Within LDA, calcium dioxide (C2/c) is found to have a calculated E_g (direct) of 3.033 eV.
InGa2AlAs4 (I-42m) was studied in DD-RSH-CAM, where its calculated E_g (direct) equals 1.221 eV.
NaZnAs (P-6m2) was studied in r2SCAN, where its calculated E_g (direct) equals 0.811 eV.
Within HSE06, B20 RuGe (ε_[111] = +2%, uniaxial) (remark: doubtful) is found to have a calculated E_g (direct) of 0.639 eV. Experimentally, unstrained RuGe (B20 cubic, P213) has a band gap of 0.15 eV (ceramic, electrical resistivity).
Within PBEsol0, Be₂SSe (P4̄m2) (-1% isotropic strain within the (100) plane) is found to have a calculated E_g (direct) of 4.098 eV.
SnZnSe2 (Pmmn) was studied in sX-LDA, where its calculated E_g (direct) equals 0.978 eV and its median ħω of optical transitions equals 3.159 eV.
CdTlPSe (R3m) was studied in B3PW91, where its calculated E_g (direct) equals 0.583 eV.
MgZn₂O₃ (P3̄m1) was studied in HSE06, where its calculated E_g (direct) equals 3.696 eV. Experimentally, MgZn2O3 (alloy, P63mc) has a band gap of 3.99 eV (film, optical transmission).
AuCu₂SbS₄ (I4̄2m) (ε_[001] = -1%, uniaxial) was studied in HSE06 (remark: doubtful), where its calculated E_g (direct) equals 0.525 eV.
Within PBEsol, CdHfN2 (R-3m) (+1.6% biaxial strain in the (0001) plane) is found to have a calculated E_g (direct) of 2.181 eV.
barium diselenide (I4/mcm) was studied in PBEsol0, where its calculated E_g (direct) equals 2.973 eV.
Sn₂Ge₃S₂Te₃ (Cm) (+1% [100] uniaxial strain, lateral dimensions fixed) was studied in PBEsol, where its calculated E_g (direct) equals 0.318 eV.
BeCN₂ (I4̄m2) (under 2.5 GPa pressure) was studied in PBE0-1/3, where its calculated E_g (direct) equals 6.969 eV.
Within M06, CsScTe2 (R-3m) is found to have a calculated E_g (direct) of 2.573 eV.
zinc monoselenide (P3m1) was studied in HSE06, where its calculated E_g (direct) equals 2.461 eV. When ZnSe (zincblende, F-43m) is measured, the band gap is 2.71 eV (300 K).
Within r2SCAN, ScTaO4 (I41md) is found to have a calculated E_g (direct) of 4.025 eV.
SrBi2O4 (C2/m) (-2% uniaxial strain along [001]) was studied in RS-DDH+SOC, where its calculated E_g (direct) equals 4.134 eV.
Within HSE06+D3(BJ), CsTaOI₃Br (P1) is found to have a calculated E_g (direct) of 2.076 eV, a directional harmonic mean hole mass ⟨1/m_h*⟩⁻¹ of 0.798 m_0, a G_Hill of 14.13 GPa, a Young's modulus E in the Hill approximation of 34.13 GPa and a VRH Poisson's ratio of 0.208.
Within HSE06+D3(BJ), diphosphorus triselenide (P3̄m1) (at the lattice parameters of As₂Se₃) is found to have a calculated E_g (direct) of 0.791 eV.
Within HSE06, BaSeI (Immm) is found to have a calculated E_g (direct) of 3.093 eV.
2H-carborundum (ε_[11̄00] = +2.4%, uniaxial) was studied in evGW0@r2SCAN, where its calculated E_g (direct) equals 5.045 eV. Measurements on unstrained SiC (3C, F-43m) find a smallest direct gap of 6.0 eV (298 K).
Nb₂Ru₃Sn₂ (R3m) was studied in B3LYP+SOC, where its calculated E_g (direct) equals 1.669 eV.
Within r2SCANh, TiClI₃ (P6₃mc) is found to have a calculated E_g (direct) of 2.857 eV.
chalcopyrite AgInS2 (I-42d) (+1% uniaxial strain along [100]) was studied in HISS, where its calculated E_g (direct) equals 2.087 eV, its strain energy equals 0.237 meV per atom and its uniaxial stress (+ tensile, − compressive) equals 0.312 GPa. In experiments on unstrained AgInS2 (I-42d), the band gap is 1.87 eV (300 K).
Within GFN1-xTB (tight binding), GeSi2 (P-3m1) (at 0.5 GPa) is found to have a calculated E_g (direct) of 0.805 eV.
Within WC, NaScBi₂O₆ (R3) (under biaxial strain of +3% in the (0001) plane, other dimensions fixed) is found to have a calculated E_g (direct) of 0.636 eV.
lead indium tantalate (P4/mmm) was studied in HLE17, where its calculated E_g (direct) equals 2.501 eV.
SrPb₂SnTe₄ (P4/mmm) was studied in HSE06, where its calculated E_g (direct) equals 1.213 eV, its directional harmonic mean hole mass ⟨1/m_h*⟩⁻¹ equals 0.171 m_0, its G_Hill equals 23.75 GPa, its Young's modulus E in the Hill approximation equals 59.49 GPa, its elastic tensor component C11 equals 73.41 GPa and its elastic tensor component C12 equals 40.61 GPa.
scheelite-type calcium molybdenum oxide was studied in QSGW, where its calculated E_g (direct) equals 6.413 eV. Experiment gives it a band gap of 3.87 eV (powder, optical band gap).
Within PBEsol, NaTl3Br4 (Cmmm) (+3% uniaxial strain along [010]) is found to have a calculated E_g (direct) of 1.856 eV.
Within PBEsol, Ruddlesden-Popper distrontium titanate (I4/mmm) (under +2.4% shear between [110] and [001]) is found to have a calculated E_g (direct) of 2.115 eV.
Within vdW-DF2, CdSn₃O₄ (Amm2) is found to have a calculated E_g (direct) of 1.221 eV.